First-principles data

compound  symmetry  theory  volume [Å³ per atom]  lab value
F7HfIn3  Cm  r2SCAN+rVV10  18.9  -
Bi2ClO4Sm  P4/mmm  r²SCAN  17.2  volume 16.90 Å³/atom (diffraction)
wulfenite (MoO4Pb)  -  r²SCAN  15.0  volume 14.88 Å³/atom (diffraction)
Bi3O7Te  C2221  r²SCAN  15.3  -
Ag2GaInO4  P-3m1  r²SCAN  13.3  -
Ca2O8Sn2Ti  C2/m  r²SCAN  13.3  -
CoCrO4  Cmcm  r2SCAN+U  11.9  volume 11.92 Å³/atom (diffraction)
Ca3Ge3Mo2O12  Ia-3d  r2SCAN+U  12.3  -
Ba2O6SbTl  Fm-3m  r²SCAN  14.9  -
As3GeSi2  C2/m  r2SCAN+rVV10  23.2  -
Ag3Al2La  P6/mmm  r²SCAN  20.2  volume 20.21 Å³/atom (diffraction)
Cu2NiO4  I41/a  r2SCAN+U  9.6  -
Ag2CdGeS4  Pna21  r²SCAN  23.1  -
Cl2Cs2MnO6V2  Cmm2  r2SCAN+U  21.1  -
Br2Fe2O5Sr3  I4/mmm  r2SCAN+U+rVV10  16.5  volume 16.56 Å³/atom (diffraction)
PbFCl-type ClLaO  -  r²SCAN  19.6  volume 19.46 Å³/atom (diffraction)